PET-OMAD-S (machine-learned potential) gives KAuCl4 (space group P21/c) (+1.6% uniaxial strain along [010]) a V/N of 28.2 Å³ per atom. Experimentally, unstrained KAuCl4 (P21/c) has a volume of 27.61 Å³/atom (diffraction).
rVV10 predicts that C₆H₄F₈N₂O₆ (space group P-1, triclinic) (-1% uniaxial strain along [100]) has a V/N of 10.4 Å³ per atom. In the lab, unstrained C6H4F8N2O6 (P-1) shows a volume of 11.69 Å³/atom (293 K, diffraction).
r²SCAN gives Cs₂CuAuCl₂Br₄ (space group I4/mmm, tetragonal) a V/N of 31.6 Å³ per atom.
PET-MAD-S 1.6 (machine-learned potential) gives HfTi2PdNi3P4 (space group Pm) (at 8 GPa) a V/N of 13.5 Å³ per atom.